We ran DFT (PBE) on ordered Zr0.5Ti0.5O2 (100) (Pmma, no. 51) (film 7.8 angstroms in thickness) and found that its electron affinity is 4.14 eV.
We ran vdW-DF-cx on an ultrathin sheet of MoSeTe (P-3m1, no. 164) (1 ML) (remark: doubtful) and found that its electron affinity is 4.26 eV.
When Mn on the Bi site in a sheet of BiSbTe3 (1/4 substitution) is calculated with HSEsol (remark: doubtful), the electron affinity is 5.00 eV.
We ran PBE+D3 on an ultrathin sheet of ordered Sb2Se1.5Te1.5 (remark: doubtful) and found that its electron affinity is 4.42 eV.
We ran r2SCAN+D3(BJ) on an ultrathin sheet of ordered W0.5Mo0.5S1.5Se0.5 (Cm, no. 8) (1 ML) (remark: doubtful) and found that its electron affinity is 4.30 eV.
When an ultrathin sheet of MoSTe (P-3m1, no. 164) (5L) is calculated with optB88-vdW (remark: doubtful), the electron affinity is 3.69 eV.
We ran DFT (PBEsol) on ordered Cs0.5Rb0.5O (100) (Imm2, no. 44) (film 8.4 angstroms in thickness) and found that its electron affinity is 0.97 eV.
When ordered Sn0.25Si0.75 (100) (Fmm2, no. 42) (H-terminated 8.1 Å slab) is calculated with DFT (PBE), the electron affinity is 3.56 eV.
When a sheet of As4P3Br3 (Cm) (2 layers) is calculated with HSE06@PBE (remark: doubtful), the electron affinity is 4.35 eV.
We ran HSE06@PBE on ordered Hf0.5Zr0.5S2 (010) (P21/c, no. 14) (film 9.4 angstroms in thickness) and found that its electron affinity is 5.11 eV.
When the (11-20) surface of NaBiTe2 (R3m) (10.5 Å film) is calculated with DFT (PBEsol), the electron affinity is 4.00 eV.
We ran DFT (PBEsol) on ilmenite cadmium metastannate (0001) (film 15.0 angstroms in thickness) and found that its electron affinity is 4.97 eV.
We ran HSE06@PBE on zirconium germanate (100) (Cmmm, no. 65) (film 6.5 angstroms in thickness) and found that its electron affinity is 5.83 eV.
We ran DFT (PBEsol) on a thin (001)-oriented layer of lutetium mononitride (ca. 10 Å thick, outermost lutetium exchanged for scandium) and found that its electron affinity is 3.52 eV.
We ran HSE06@PBE on a sheet of GaSe (P-6m2) (2 layers) and found that its electron affinity is 3.66 eV. In the lab, GaSe (phase not stated) shows an electron affinity of 3.35 eV.
We ran DFT-LDA on an ultrathin sheet of WSSe (R3m, no. 160) (1 ML) (remark: doubtful) and found that its electron affinity is 3.60 eV.
We ran DFT-LDA on an ultrathin sheet of tungsten disulphide (P63/mmc, no. 194) (2L) and found that its electron affinity is 4.21 eV. Experimentally, WS2 (R3m) has an electron affinity of 3.62 eV (film, 1 layer, inverse photoemission with UPS).
We ran HSE06 hybrid DFT on AgScS2 (11-20) (R3m, no. 160) (film 3.7 angstroms in thickness) and found that its electron affinity is 3.38 eV.
We ran HSE06@PBE on ordered Sn0.5Si0.5O2 (010) (Cmmm, no. 65) (film 9.7 angstroms in thickness) and found that its electron affinity is 5.26 eV.
We ran r2SCAN meta-GGA on ordered InP0.5Sb0.5 (11-20) (P3m1, no. 156) (film 8.7 angstroms in thickness) and found that its electron affinity is 3.75 eV.
We ran DFT (PBEsol) on the (10-10) surface of wurtzite HgS (P63mc) (7.2 Å film) and found that its electron affinity is 4.89 eV.
We ran DFT (PBE) on AlNaAsI (110) (Fmmm, no. 69) (film 11.7 angstroms in thickness) and found that its electron affinity is 3.65 eV.
When silver indium telluride (11-20) (R3m, no. 160) (film 7.0 angstroms in thickness) is calculated with DFT (PBE), the electron affinity is 4.48 eV.
We ran DFT (PBEsol) on thallium metavanadate (010) (Pbcm, no. 57) (film 5.5 angstroms in thickness) and found that its electron affinity is 4.01 eV.
When an ultrathin sheet of Ag2ReCl6 (R-3, no. 148) (2L) is calculated with r2SCAN meta-GGA, the electron affinity is 5.22 eV.
We ran HSE06@PBE on an ultrathin sheet of NbInP2Br2 (Pm, no. 6) (2L) (remark: doubtful) and found that its electron affinity is 5.31 eV.
We ran r2SCAN+D3(BJ) on an ultrathin sheet of vanadium tetrafluoride (P21/c, no. 14) (2L) and found that its electron affinity is 7.13 eV.
We ran HSE06@PBE on the (010) surface of LaSbO4 (Pbcn) (12.9 Å film) and found that its electron affinity is 2.09 eV.
When CaSrSi (010) (Pnma, no. 62) (film 7.3 angstroms in thickness) is calculated with DFT (PBE), the electron affinity is 2.80 eV.
We ran optB88-vdW on an ultrathin sheet of Bi2SSeTe (R3m, no. 160) (2L) (remark: doubtful) and found that its electron affinity is 4.55 eV.
When rhombohedral indium sesquioxide (0001) (film 12.1 angstroms in thickness) is calculated with HSE06@PBE, the electron affinity is 4.67 eV. In the lab, In2O3 (Ia-3) shows an electron affinity of 4.5 eV.
We ran LAK on magnesium metasilicate (100) (C2/m, no. 12) (film 12.6 angstroms in thickness) and found that its electron affinity is 2.83 eV.